r2SCAN+D3(BJ) predicts that Hf4ZrS9Se [P3m1] has a calculated widest gap near the Fermi level of 0.754 eV and a calculated gap between filled and empty levels of 0.754 eV. DFT-HSE06 gives MgZn3Si2O8 [C2] a calculated widest gap near the Fermi level of 4.964 eV and a calculated gap between filled and empty levels of 4.964 eV. DFT-PBEsol predicts that tetragonal YNbO4 [I41/a] has a calculated widest gap near the Fermi level of 3.852 eV and a calculated gap between filled and empty levels of 3.852 eV. Experimentally, YNbO4 (monoclinic fergusonite, C2/c) has a band gap of 4.55 eV (powder, UV-vis diffuse reflectance). DFT-HSE06 gives Au1 Bi1 O2 [C2/m] a calculated widest gap near the Fermi level of 1.955 eV and a calculated gap between filled and empty levels of 1.955 eV. DFT-HSE06 gives strontium on the barium site in tetragonal Ba2CoSi2O7 (x_Sr = 12.5%) a calculated widest gap near the Fermi level of 4.566 eV, a calculated gap between filled and empty levels of 4.566 eV, a net spin moment of the cell of 12 μB and a largest spin moment on one atom of 2.633 μB. DFT-HSE06 predicts that a neutral Mo interstitial in Mo2S3Se [P-6m2] (36-atom cell) has a calculated widest gap near the Fermi level of 0.348 eV and a calculated gap between filled and empty levels of 0.000 eV. In experiments on Mo2S3Se (alloy, P63/mmc), the optical gap is 1.79 eV (1 layer, photoluminescence). vdW-DF-C09 gives CsAgCdTe2 [I-4m2] a calculated widest gap near the Fermi level of 1.077 eV and a calculated gap between filled and empty levels of 1.077 eV. DFT-HSE06 gives Cs2 Fe2 I7 Te1 [P1] (closely spaced impurity pair) (remark: not the ground state) a calculated widest gap near the Fermi level of 1.459 eV, a calculated gap between filled and empty levels of 1.459 eV, a net spin moment of the cell of 20 μB and a largest spin moment on one atom of 3.899 μB.